Simulation summary

We ran DFT-PBEsol on Fe13CoIr2 (space group No. 123) and found that its VRH Poisson's ratio is 0.295, its longitudinal wave speed c_L in a polycrystal is 5.640 km s⁻¹, its aggregate shear-wave velocity V_S is 3.040 km s⁻¹ and its θ_D from the mean sound velocity is 446.7 K.

We ran DFT (LDA) on TiOsRuSi (space group F-43m) and found that its VRH Poisson's ratio is 0.287.

We ran DFT-PBEsol on V6FeIr (space group No. 200) and found that its VRH Poisson's ratio is 0.288, its longitudinal wave speed c_L in a polycrystal is 6.725 km s⁻¹, its aggregate shear-wave velocity V_S is 3.672 km s⁻¹ and its θ_D from the mean sound velocity is 522.8 K.

When YRuRhSn (space group F-43m) is calculated with DFT-PBEsol, the VRH Poisson's ratio is 0.290, the longitudinal wave speed c_L in a polycrystal is 5.225 km s⁻¹, the aggregate shear-wave velocity V_S is 2.841 km s⁻¹, the θ_D from the mean sound velocity is 364.1 K and the mean carrier speed at the Fermi energy is 4.184 10⁵ m/s.

We ran DFT-r2SCAN on MgPt3 (space group Pm-3m) and found that its VRH Poisson's ratio is 0.312, its longitudinal wave speed c_L in a polycrystal is 4.402 km s⁻¹, its aggregate shear-wave velocity V_S is 2.303 km s⁻¹ and its θ_D from the mean sound velocity is 309.9 K.

We ran DFT-PBEsol on Ni4CuSe8 (space group No. 216) and found that its VRH Poisson's ratio is 0.368, its longitudinal wave speed c_L in a polycrystal is 3.735 km s⁻¹, its aggregate shear-wave velocity V_S is 1.707 km s⁻¹ and its θ_D from the mean sound velocity is 216.4 K.

When Mg2Sc6O (space group Fm-3m) is calculated with DFT-PBEsol, the VRH Poisson's ratio is 0.231, the longitudinal wave speed c_L in a polycrystal is 6.363 km s⁻¹, the aggregate shear-wave velocity V_S is 3.762 km s⁻¹ and the θ_D from the mean sound velocity is 455.1 K.

We ran DFT-PBEsol on PdTl2Br6 (space group Fm-3m) and found that its VRH Poisson's ratio is 0.329, its longitudinal wave speed c_L in a polycrystal is 2.255 km s⁻¹, its aggregate shear-wave velocity V_S is 1.138 km s⁻¹ and its θ_D from the mean sound velocity is 124.2 K.

We ran DFT-PBEsol on ZrAuGa (space group No. 216) and found that its VRH Poisson's ratio is 0.322, its longitudinal wave speed c_L in a polycrystal is 4.511 km s⁻¹, its aggregate shear-wave velocity V_S is 2.311 km s⁻¹ and its θ_D from the mean sound velocity is 283.5 K.

We ran DFT-r2SCAN on Mn4IrPt3Sn4 (space group P-43m) and found that its VRH Poisson's ratio is 0.379, its longitudinal wave speed c_L in a polycrystal is 3.900 km s⁻¹, its aggregate shear-wave velocity V_S is 1.719 km s⁻¹ and its θ_D from the mean sound velocity is 213.6 K.

We ran SevenNet-l3i5 (machine-learned potential) on Fe9S8 (space group No. 225) and found that its VRH Poisson's ratio is 0.467, its longitudinal wave speed c_L in a polycrystal is 5.661 km s⁻¹, its aggregate shear-wave velocity V_S is 1.400 km s⁻¹ and its θ_D from the mean sound velocity is 197.3 K.

We ran DFT-PBEsol on Y2Ir2O7 (yttrium iridate) (space group No. 227) and found that its VRH Poisson's ratio is 0.333, its longitudinal wave speed c_L in a polycrystal is 6.126 km s⁻¹, its aggregate shear-wave velocity V_S is 3.065 km s⁻¹ and its θ_D from the mean sound velocity is 450.3 K.

When Mg6Sb2N (space group No. 225) is calculated with PET-MAD-S 1.6 (machine-learned potential), the VRH Poisson's ratio is 0.327, the longitudinal wave speed c_L in a polycrystal is 4.710 km s⁻¹, the aggregate shear-wave velocity V_S is 2.389 km s⁻¹ and the θ_D from the mean sound velocity is 296.8 K.

We ran DFT-PBEsol on Hf3AuN (space group No. 221) and found that its VRH Poisson's ratio is 0.289, its longitudinal wave speed c_L in a polycrystal is 4.564 km s⁻¹, its aggregate shear-wave velocity V_S is 2.486 km s⁻¹ and its θ_D from the mean sound velocity is 323.8 K.

When Be3HgTe4 (space group No. 215) is calculated with DFT-r2SCAN, the VRH Poisson's ratio is 0.272, the longitudinal wave speed c_L in a polycrystal is 3.941 km s⁻¹, the aggregate shear-wave velocity V_S is 2.207 km s⁻¹ and the θ_D from the mean sound velocity is 248.1 K.

When Ti3Cu2O (space group No. 213) is calculated with DFT-PBEsol, the VRH Poisson's ratio is 0.281.

When Ca2NF (calcium nitride fluoride) (space group No. 227) is calculated with DFT-PBEsol, the VRH Poisson's ratio is 0.237, the longitudinal wave speed c_L in a polycrystal is 6.665 km s⁻¹, the aggregate shear-wave velocity V_S is 3.913 km s⁻¹ and the θ_D from the mean sound velocity is 523.1 K.

When Sc3Sn (space group No. 221) is calculated with DFT-PBEsol, the VRH Poisson's ratio is 0.293, the longitudinal wave speed c_L in a polycrystal is 4.898 km s⁻¹, the aggregate shear-wave velocity V_S is 2.650 km s⁻¹ and the θ_D from the mean sound velocity is 314.4 K.

We ran DFT-r2SCAN on Ba2TiRuO6 (space group No. 225) and found that its VRH Poisson's ratio is 0.260, its longitudinal wave speed c_L in a polycrystal is 6.921 km s⁻¹, its aggregate shear-wave velocity V_S is 3.944 km s⁻¹ and its θ_D from the mean sound velocity is 558.3 K.

When Lu6In2O (space group No. 225) is calculated with MACE-MPA-0 (machine-learned potential), the VRH Poisson's ratio is 0.260, the longitudinal wave speed c_L in a polycrystal is 3.189 km s⁻¹, the aggregate shear-wave velocity V_S is 1.816 km s⁻¹ and the θ_D from the mean sound velocity is 209.4 K.

When BaCuSi (space group No. 198) is calculated with DFT-PBEsol, the VRH Poisson's ratio is 0.312, the longitudinal wave speed c_L in a polycrystal is 4.069 km s⁻¹, the aggregate shear-wave velocity V_S is 2.128 km s⁻¹ and the θ_D from the mean sound velocity is 248.5 K.

We ran vdW-DF3-opt2 on body-centered cubic tungsten and found that its VRH Poisson's ratio is 0.307, its longitudinal wave speed c_L in a polycrystal is 5.094 km s⁻¹, its aggregate shear-wave velocity V_S is 2.690 km s⁻¹ and its θ_D from the mean sound velocity is 356.2 K. Experimentally, it has a Poisson's ratio of 0.288 (bcc alpha-W, surface Brillouin spectroscopy), a longitudinal speed of sound of 5.319 km/s, a transverse speed of sound of 2890 m/s (298 K, annealed) and a Debye temperature of 310 K (3-layer polytype, calorimetric, Debye curve fitted where Cm = half of 3R).

We ran PET-OMat-S (machine-learned potential) on YRhCd4 (space group No. 216) and found that its VRH Poisson's ratio is 0.302, its longitudinal wave speed c_L in a polycrystal is 3.952 km s⁻¹, its aggregate shear-wave velocity V_S is 2.104 km s⁻¹ and its θ_D from the mean sound velocity is 253.9 K.

We ran DFT-r2SCAN on rock-salt vanadium mononitride and found that its VRH Poisson's ratio is 0.276, its longitudinal wave speed c_L in a polycrystal is 9.601 km s⁻¹, its aggregate shear-wave velocity V_S is 5.338 km s⁻¹ and its θ_D from the mean sound velocity is 862.0 K. Measurements on it find a Debye temperature of 527 K (NaCl type, 298 K, diffraction, X-ray Debye-Waller factors). Measurements on VN (Fm-3m) find a Poisson's ratio of 0.256 (film, VRH average of measured elastic constants).

When Ti4Mn3Ir (space group No. 47) is calculated with DFT-PBEsol, the VRH Poisson's ratio is 0.311, the longitudinal wave speed c_L in a polycrystal is 6.157 km s⁻¹, the aggregate shear-wave velocity V_S is 3.227 km s⁻¹ and the θ_D from the mean sound velocity is 454.7 K.

When Ir4InSe8 (space group No. 216) is calculated with DFT-PBEsol, the VRH Poisson's ratio is 0.368, the longitudinal wave speed c_L in a polycrystal is 3.339 km s⁻¹, the aggregate shear-wave velocity V_S is 1.524 km s⁻¹ and the θ_D from the mean sound velocity is 180.4 K.

We ran vdW-DF-C09 on rock-salt zinc(II) oxide and found that its VRH Poisson's ratio is 0.335, its longitudinal wave speed c_L in a polycrystal is 5.899 km s⁻¹, its aggregate shear-wave velocity V_S is 2.942 km s⁻¹ and its θ_D from the mean sound velocity is 462.4 K. As measured, ZnO (P63mc) has a Poisson's ratio of 0.34. As measured, ZnO (hexagonal, point group 6mm, P63mc) has a longitudinal speed of sound of 6400 m/s (single crystal, extensional mode). As measured, ZnO (wurtzite, P63mc) has a Debye temperature of 416 K (calorimetric, low-temperature limit). As measured, ZnO (zincite, P63mc) has a transverse speed of sound of 2.95 km/s.

When MgCr5Se8 (space group No. 216) is calculated with SevenNet-0 (machine-learned potential), the VRH Poisson's ratio is 0.358, the longitudinal wave speed c_L in a polycrystal is 4.308 km s⁻¹, the aggregate shear-wave velocity V_S is 2.029 km s⁻¹ and the θ_D from the mean sound velocity is 242.8 K.

When MnTe2 (space group P-3m1) is calculated with rVV10, the VRH Poisson's ratio is 0.320.

When Hf6Zr2N (space group No. 225) is calculated with DFT-PBEsol, the VRH Poisson's ratio is 0.313, the longitudinal wave speed c_L in a polycrystal is 4.039 km s⁻¹, the aggregate shear-wave velocity V_S is 2.106 km s⁻¹ and the θ_D from the mean sound velocity is 260.2 K.

We ran DFT-PBEsol on Li6S2Se (space group I4/mmm) (remark: doubtful) and found that its VRH Poisson's ratio is 0.196.

We ran DFT-HSE06 on V6RhNi (space group No. 200) and found that its VRH Poisson's ratio is 0.294, its longitudinal wave speed c_L in a polycrystal is 7.131 km s⁻¹, its aggregate shear-wave velocity V_S is 3.853 km s⁻¹ and its θ_D from the mean sound velocity is 548.4 K.